Simulation summary

B1 vanadium monocarbide, -0.8% biaxial strain in the (001) plane / PET-MAD-S 1.6 (machine-learned potential) / volume per atom 9 Å3/atom [lab value: unstrained VC (Fm-3m): volume = 9.14 Å³/atom (diffraction)]
Cs2SnI6 (cesium hexaiodostannate(IV)) in Fm-3m / HSE06+D3(BJ) / computed minimum direct band gap 0.741 eV
InAl2N3 in Cm, -1.2% biaxial strain in the (010) plane / GGA-PBE / unit cell dimension a 11.91 Å / unit-cell parameter b 3.282 Å / length of lattice vector c 7.652 Å / ρ_calc 4.833 g/cm³ / ⟨d_NN⟩ 1.933 Å / minimum first-shell coordination distance d_min of N 1.849 Å
Pb2SeTe in R-3m / DFT-LDA / lowest ω_opt(Γ) (< 0 if imaginary) 30.03 cm⁻¹
ZrSiO in P4/nmm / MACE-MPA-0 (machine-learned potential) / compression modulus 212 GPa
α-thallium metal, -0.5% biaxial strain in the (0001) plane / GGA-PBEsol (remark: doubtful: the k-mesh, or the interpolation on it, may be too coarse; without LO-TO splitting) / highest phonon wavenumber at q = 0 (without LO–TO splitting) 88 cm⁻¹
FePtPd2Ni4 in P4mm / PET-OMat-S (machine-learned potential) / Voigt–Reuss–Hill shear modulus 76.52 GPa / E_Hill 199.7 GPa / elastic constant C11 239.6 GPa / elastic constant C12 136.9 GPa / elastic constant C13 139.2 GPa / elastic constant C33 224.8 GPa
ZrTiN2 in P4/mmm / GGA-PBEsol / enthalpy of formation -1.9 eV atom⁻¹
YCl3 (yttrium(III) chloride) in P6_3/m, -0.8% uniaxial strain along [0001] / GGA-PBEsol (remark: doubtful) / m_h* (harmonic average over directions) 1.141 m0
TaW6Mo in R-3m / rev-vdW-DF2 / near-Fermi-level density of states (DOS, window half-width ≈ 0.2 eV) 0.400 states/eV per atom
GeSi3O8 in C2, +0.8% biaxial strain in the (001) plane / WC / computed energy band gap 5.0 eV
Al4AsSb3 in Cm / GGA-PBEsol / unit cell dimension a 14.17 Å / unit-cell parameter b 4.280 Å / length of lattice vector c 7.402 Å / ρ_calc 4.119 g/cm³ / ⟨d_NN⟩ 2.569 Å / lattice parameter β (conventional cell) 100.1 degrees
CSi7 in Pm, -4.5% uniaxial strain along [100], other dimensions held / r2SCAN meta-GGA / near-Fermi-level density of states (DOS, window half-width ≈ 0.2 eV) 0.064 states/eV per atom / strain energy E_s 32.35 meV per atom / uniaxial tensile stress (negative in compression) -13.67 GPa
Mn6AlGaC2 in P4/mmm / SevenNet-0 (machine-learned potential) / compression modulus 147 GPa
SbSe2F in Amm2 / GGA-PBEsol / near-Fermi-level density of states (DOS, window half-width ≈ 0.2 eV) 0.451 states/eV per atom
Na4SeSO8 in F222, -1.2% uniaxial strain along [100] / GGA-PBEsol / volume per atom 13 Å3/atom
D022 VNi3 in I4/mmm / GGA-PBEsol / near-Fermi-level density of states (DOS, window half-width ≈ 0.2 eV) 0.663 states/eV per atom / avg. Fermi velocity v_F 2.733 10⁵ m/s
Cd2SeTe in R3m / GGA-PBEsol / lowest ω_opt(Γ) (< 0 if imaginary) 30.58 cm⁻¹
Zn3Ga2O6 in R3m, +1.5% shear strain between [11-20] and [1-100] / DFT-LDA / m_h* (harmonic average over directions) 0.889 m0
CdZnS2 in Ima2 / DFT-LDA / volume per atom 21 Å3/atom
IrRuNi6Si8 in Pm / GGA-PBEsol / volume per atom 12 Å3/atom
LaScO3 (lanthanum scandium oxide) in I4/mcm, at 5 GPa / GGA-PBEsol / volume per atom 13 Å3/atom [lab value: LaScO3 (Pnma) at ambient pressure: volume = 13.31 Å³/atom (diffraction)]
Cd4Te3Se in P-43m, +5.4% shear strain between [001] and [110] / GGA-PBE / computed minimum direct band gap 0.487 eV
KCrAs2S7 in C2 / GGA-PBE / maximum site-projected spin moment 2.544 μ_B
AuYH4 in Cmmm, at 4.5 GPa / GGA-PBE / near-Fermi-level density of states (DOS, window half-width ≈ 0.2 eV) 0.092 states/eV per atom
Pb3HfTi2O9 in Pmm2 / RPBE (remark: doubtful: it includes the strain energy of another functional's geometry) / enthalpy of formation -2.2 eV atom⁻¹
LiFeNbO4 in Imma / GGA-PBE / maximum site-projected spin moment 3.616 μ_B
Zr2GeSiO8 in Cmm2 / GGA-PBE / electron effective mass m* 0.83 m0
SnGe9 in Imm2, +0.75% uniaxial strain along [100] / DFT-LDA / near-Fermi-level density of states (DOS, window half-width ≈ 0.2 eV) 0.029 states/eV per atom
SnMoTe4, 2D sheet / SevenNet-0 (machine-learned potential) / lowest ω_opt(Γ) (< 0 if imaginary) 28.46 cm⁻¹
MgCuZn2O4 in Cm / MACE-MPA-0 (machine-learned potential) / Voigt–Reuss–Hill shear modulus 32.29 GPa / E_Hill 88.98 GPa / ν_H 0.378 / longitudinal sound velocity v_l (polycrystalline) 5.854 km/s / S-wave velocity of the polycrystalline material 2.596 km/s / Debye temperature from elastic constants 378.5 K
CaH2GeO4 in I-42d, at 9 GPa / r2SCAN meta-GGA / unit cell dimension a 6.939 Å / length of lattice vector c 6.293 Å / ρ_calc 3.917 g/cm³ / ⟨d_NN⟩ 1.408 Å / relative volume variation -7.327 %